Calculated properties

At the PET-OMat-S (machine-learned potential) level, rock salt boron monophosphide shows an average volume per atom of 9.7 Å³/atom. In the lab, BP (F-43m) shows a volume of 11.77 Å³/atom (diffraction).

At the LDA level, CdMgS2 (R3m) (-1.5% biaxial strain parallel to (0001)) shows an average volume per atom of 22.6 Å³/atom.

According to TPSSh, Be5MgS2Te4 (P3m1) (uniaxially strained by -1.5% along [0001]) has an average volume per atom of 21.2 Å³/atom.

At the r²SCAN level, Pb3MgS4 (C2/m) shows an average volume per atom of 24.5 Å³/atom.

At the LDA level, Al2CuCo (Imm2) shows an average volume per atom of 11.8 Å³/atom.

According to optB86b-vdW, CdZn2S3 (Imm2) has an average volume per atom of 21.5 Å³/atom.

At the optB88-vdW level, Ta2VCu (P42/mmc) shows an average volume per atom of 15.7 Å³/atom.

At the SevenNet-0 (machine-learned potential) level, D1a Ni4Mo (-1.5% biaxial strain parallel to (001)) shows an average volume per atom of 11.6 Å³/atom. As measured, unstrained Ni4Mo (I4/m) has a volume of 11.66 Å³/atom (diffraction).